Calculated properties

Within r²SCAN, intermetallic Ta5NbMn4 [P4/mmm] is found to have an average volume per atom of 14.9 Å3/atom.
potassium sodium neptunium bromide (KNaNp2Br8) [P-1] was studied in r2SCAN+U, where its average volume per atom equals 37.0 Å3/atom.
Within r²SCAN, intermetallic Rh7In3 [C2/m] is found to have an average volume per atom of 15.4 Å3/atom.
Within r2SCAN+rVV10, potassium yttrium iodide (K3YI6) [R-3] is found to have an average volume per atom of 46.1 Å3/atom.
Within r²SCAN, cesium thallium beryllium fluoride (CsTlBe2F8) [C2/m] is found to have an average volume per atom of 16.4 Å3/atom.
BiCrPoO6 [P-31c] was studied in r²SCAN, where its average volume per atom equals 13.4 Å3/atom.
Within r²SCAN, SrCo6S8 [R-3] is found to have an average volume per atom of 16.2 Å3/atom.
Within r2SCAN+rVV10, intermetallic Ba4Pt [Cmce] is found to have an average volume per atom of 52.5 Å3/atom.
bismuth zirconium sulfide (BiZrS2) [R-3m] was studied in r²SCAN, where its average volume per atom equals 24.5 Å3/atom.
In the lab, Ti2Cd (I4/mmm) shows a volume of 18.36 Å³/atom (diffraction). Ti2Cd [I4/mmm] was studied in r²SCAN, where its average volume per atom equals 18.2 Å3/atom.
Within r²SCAN, BaLaAg2 [P4/mmm] is found to have an average volume per atom of 30.9 Å3/atom.
Within r²SCAN, intermetallic Mg3Ni2Ag [P4/mmm] is found to have an average volume per atom of 15.2 Å3/atom.